| Formula | Space group | System | Theory | Remark | Result | experiment |
|---|---|---|---|---|---|---|
| K2HgGeSe4 | I-42m | - | DFT (PBEsol) | - | G_VRH 10.88 GPa; aggregate Young's modulus Y (VRH) 28.20 GPa; c11 38.43 GPa; c12 13.92 GPa; c13 9.66 GPa | - |
| B2 RuGa | Pm-3m | +1.5% biaxial strain in the (001) plane, other dimensions held | DFT (r2SCAN) | - | minimum optical phonon frequency ω_min at the Γ point (imaginary modes negative) 199.3 cm^-1 | - |
| cubic CuGaC4N4 | P-43m | - | DFT-LDA | doubtful | hole conductivity effective mass (directional harmonic mean) 5.865 m0 | - |
| tetragonal CsRbK2Ca4Bi4 | I4mm | at the lattice parameters of CsRbK2Ca4Sb4 | hybrid DFT (HSE06) | - | calculated Eg (direct) 1.690 eV | - |
| rhombohedral Ta2Co3Ag2 | R3m | - | DFT (r2SCAN) | - | volumetric mass density 11.78 g/cm3; average nearest-neighbour interatomic distance 2.690 Å; unit-cell parameter a 2.809 Å; cell length c 46.69 Å; average Ta-site bond length (12 nearest neighbors) 2.779 Å | - |
| LiCdAlTe3 | Cm | - | PET-MAD-S 1.6 (machine-learned potential) | - | formation energy per atom -0.8 eV/atom | - |
| Zn2NF | I41/amd | - | DFT (r2SCAN) | doubtful | average nearest-neighbour interatomic distance 2.111 Å | - |
| CsCl-type TiCo | - | - | EAM (force field) | - | G_VRH 29.99 GPa; aggregate Young's modulus Y (VRH) 83.49 GPa; c11 132.6 GPa; c12 127.3 GPa; c44 87.65 GPa; Poisson's ratio from the Hill-averaged bulk and shear moduli 0.392 | shear modulus 54 GPa, Young's modulus 143 GPa, C11 203 GPa (rectangular parallelepiped resonance), C12 129 GPa (rectangular parallelepiped resonance), C44 68 GPa (rectangular parallelepiped resonance) |
| tetragonal PbPtO4 | I41md | at the lattice parameters of SnPtO4 | B3PW91 | - | calculated Eg 2.6 eV | - |
| Mg2Sn2SiO8 | C2/m | - | DFT (PBEsol) | - | cell volume per atom 11 Å³ per atom | - |
| tetragonal HfZrInAl | P4mm | - | r²SCAN+SOC | - | DOS within ~0.2 eV of EF 0.670 states/eV per atom; ⟨vF⟩ 4.154 10⁵ m/s | - |
| rhombohedral K5AuBi2 | R-3m | - | rev-vdW-DF2 | doubtful: it includes the strain energy of another functional's geometry | formation energy per atom -0.4 eV/atom | - |